According to r2SCAN+rVV10, monoclinic vanadium sulfide V2S9 (space group C2/c) has a calculated Eg^dir of 1.24 eV. According to HSE06, a randomly mixed alloy of ZrTe0.75Se2.25 (space group P21/m) has a calculated Eg^dir of 1.05 eV. At the r2SCAN+rVV10 level, monoclinic Sr2Ge2Se5 (space group P21/c) shows a calculated Eg^dir of 1.63 eV. According to r2SCAN, T-La2CuO4 (space group I4/mmm) has a calculated Eg^dir of 0.97 eV. At the r2SCAN+rVV10 level, HgAu2S2 (space group C2/m) shows a calculated Eg^dir of 1.77 eV and a bandgap calculated with spin–orbit coupling (SOC) of 1.38 eV. At the r2SCAN level, Ruddlesden–Popper Sr3Ti2O7 (space group I4/mmm) shows a calculated Eg^dir of 2.62 eV. At the r2SCAN+rVV10 level, rhombohedral BiSb3Te6 (space group R-3m) shows a calculated Eg^dir of 0.37 eV and a bandgap calculated with spin–orbit coupling (SOC) of 0.17 eV. Experiment gives BiSb3Te6 (alloy, R-3m) a band gap of 0.17 eV (FTIR absorption edge). At the r2SCAN level, rhombohedral bismuth gallium fluoride BiGaF6 (space group R-3) shows a calculated Eg^dir of 5.70 eV and a bandgap calculated with spin–orbit coupling (SOC) of 4.74 eV. At the r2SCAN level, tetragonal ZnCN2 (space group I-42d) shows a calculated Eg^dir of 4.26 eV. According to r2SCAN+rVV10, trigonal magnesium tin bromide Mg2SnBr6 (space group P-31m) has a calculated Eg^dir of 3.13 eV and a bandgap calculated with spin–orbit coupling (SOC) of 3.07 eV. According to r2SCAN+rVV10, tetragonal mercury zinc telluride HgZnTe2 (space group I-42d) has a calculated Eg^dir of 0.59 eV and a bandgap calculated with spin–orbit coupling (SOC) of 0.34 eV. At the r2SCAN+rVV10 level, triclinic C14H22Cd2N6O12 (space group P-1) shows a calculated Eg^dir of 3.74 eV. According to r2SCAN, rhombohedral cobalt indium tin oxide CoIn2SnO6 (space group R3) has a calculated Eg^dir of 0.38 eV and a bandgap calculated with spin–orbit coupling (SOC) of 0.38 eV. At the r2SCAN+rVV10 level, orthorhombic In4AsP3 (space group Amm2) shows a calculated Eg^dir of 0.77 eV. At the r2SCAN level, cubic gadolinium zirconium oxide Gd2Zr2O7 (space group Fd-3m) shows a calculated Eg^dir of 3.65 eV. At the r2SCAN+rVV10 level, triclinic silver palladium chloride AgPdCl4 (space group P-1) shows a calculated Eg^dir of 0.30 eV. At the r2SCAN+rVV10 level, monoclinic Mg2P2Se6 (space group C2/m) shows a calculated Eg^dir of 2.33 eV. At the r2SCAN level, orthorhombic lanthanum zirconium fluoride LaZr2F11 (space group Ibam) shows a calculated Eg^dir of 6.73 eV. At the r2SCAN+rVV10 level, monoclinic Rb2HfSb2O6 (space group C2/m) shows a calculated Eg^dir of 3.83 eV and a bandgap calculated with spin–orbit coupling (SOC) of 3.30 eV. At the r2SCAN level, monoclinic magnesium zinc oxide MgZn2O3 (space group Cc) shows a calculated Eg^dir of 2.03 eV. As measured, MgZn2O3 (alloy, P63mc) has a band gap of 3.99 eV (film, optical transmission). At the HSE06 level, a random alloy of Mo0.381Cr0.619Si2 (space group P6222) shows a calculated Eg^dir of 1.48 eV and a calculated bowing constant of the band gap of -0.39 eV. According to HSE06, a random alloy of IrAs0.75P2.25 (space group Im-3) has a calculated Eg^dir of 1.16 eV and a calculated bowing constant of the band gap of 0.03 eV. According to r2SCAN+U+rVV10, Ti3BrCl7 (space group P1) has a calculated Eg^dir of 1.00 eV. According to r2SCAN, monoclinic strontium indium tantalum oxide Sr2InTaO6 (space group C2/m) has a calculated Eg^dir of 4.68 eV and a bandgap calculated with spin–orbit coupling (SOC) of 4.66 eV. In the lab, Sr2InTaO6 (P21/c) shows a band gap of 3.84 eV (powder, diffuse reflectance).